First-principles data

Q: What does HSE06+D3 give for As3Mg2Rb3Zn [Cmme, orthorhombic]?
A: The cell volume per atom is 25.8 Å³/atom.

Task: estimate the DFT (PBEsol) result for Fe4HfSi2Zr [P4/mmm, tetragonal].
Answer: cell volume per atom 12.5 Å³/atom

Task: estimate the DFT (r2SCAN) result for NaS2Se2SnSr4 [P2/c, monoclinic].
Answer: cell volume per atom 29.4 Å³/atom

Q: What does DFT (r2SCAN) give for Nb3Pd7Te2 [P-4m2, tetragonal]?
A: The cell volume per atom is 19.3 Å³/atom.

Task: estimate the DFT (r2SCAN) result for RhRuY2 [Fm-3m, cubic].
Answer: cell volume per atom 19.7 Å³/atom

Q: What does r²SCAN+rVV10 give for Ba3GeO [R-3]?
A: The cell volume per atom is 33.4 Å³/atom.

Task: estimate the r²SCAN+rVV10 result for FeSiTi [P-62m, hexagonal].
Answer: cell volume per atom 13.1 Å³/atom
Experimentally, FeSiTi (Ima2) has a volume of 13.23 Å³/atom (diffraction).

Task: estimate the DFT (r2SCAN) result for RbInO2 [Pbca].
Answer: cell volume per atom 19.4 Å³/atom

Task: estimate the DFT (r2SCAN) result for CoPd [Cmcm].
Answer: cell volume per atom 13.1 Å³/atom

Task: estimate the DFT (r2SCAN) result for Tl2GeO3 [Cmc21].
Answer: cell volume per atom 18.8 Å³/atom

Task: estimate the r²SCAN+rVV10 result for Hf8N2O [C2/m, monoclinic].
Answer: cell volume per atom 16.6 Å³/atom

Task: estimate the DFT (r2SCAN) result for ScZr3C2 [R-3m].
Answer: cell volume per atom 17.4 Å³/atom